Calculated properties

HSEsol run on GaAl2B3As6 (P3m1) finished: calculated band gap = 0.87 eV
PBE run on HfSiO4 (#166), +0.75% biaxial strain in the (0001) plane finished: strain energy E_s = 1.051 meV per atom, mean in-plane normal stress in the tension-positive convention = 1.062 GPa
PBEsol run on NiAs-type RhTe, on the lattice of RhBi finished: average distance from each atom to its closest neighbor = 2.761 Å, average distance from the Te site to its 6 nearest neighbors = 2.761 Å
optB86b-vdW run on FePtNi (P3m1), +3% biaxial strain in the (0001) plane finished: volume = 13.4 Å3/atom
LDA run on InB7N8 (Cm) (remark: doubtful: the gap is so narrow that the bands may be crossed or inverted) finished: calculated smallest direct gap = 0.179 eV
WC run on ordered Na0.5Li0.5S (#194), -1.5% biaxial strain in the (0001) plane finished: average electron effective mass = 0.36 mₑ
PBEsol run on Ti (#229) finished: volume = 16.5 Å3/atom [lab value: volume = 17.68 Å³/atom (298 K, diffraction)]
PBEsol run on MnFeCo2Ni4 (C2/m), -3.6% uniaxial strain along [001], other dimensions held finished: DOS within ~0.2 eV of E_F = 1.066 states/eV per atom, spin polarization near the Fermi level = -5.11 %, maximum local spin moment = 2.696 Bohr magnetons, strain energy E_s = 17.77 meV per atom, σ (uniaxial, tension positive) = -16.11 GPa
BLYP run on GeS, 2D slab finished: ionization potential (IP) = 4.92 eV
LDA run on ordered MoTe1.5S0.5, 2D slab, +1.2% biaxial strain in its plane (remark: doubtful) finished: electron affinity χ = 3.90 eV
LDA run on ordered Mg0.375Zn0.625O (#6), Pm order with 46% unlike pairs finished: cell parameter a = 7.555 Å, lattice constant b = 3.224 Å, unit-cell parameter c = 7.555 Å, D_calc = 4.781 g cm⁻³, average distance from each atom to its closest neighbor = 1.948 Å, ∠(a, c) of the conventional cell = 94.97 °
AM05 run on ordered Sn0.5Ge0.5Te (#123), +3% biaxial strain in the (001) plane, other dimensions held finished: strain energy E_s = 21.17 meV per atom, mean in-plane normal stress in the tension-positive convention = 3.616 GPa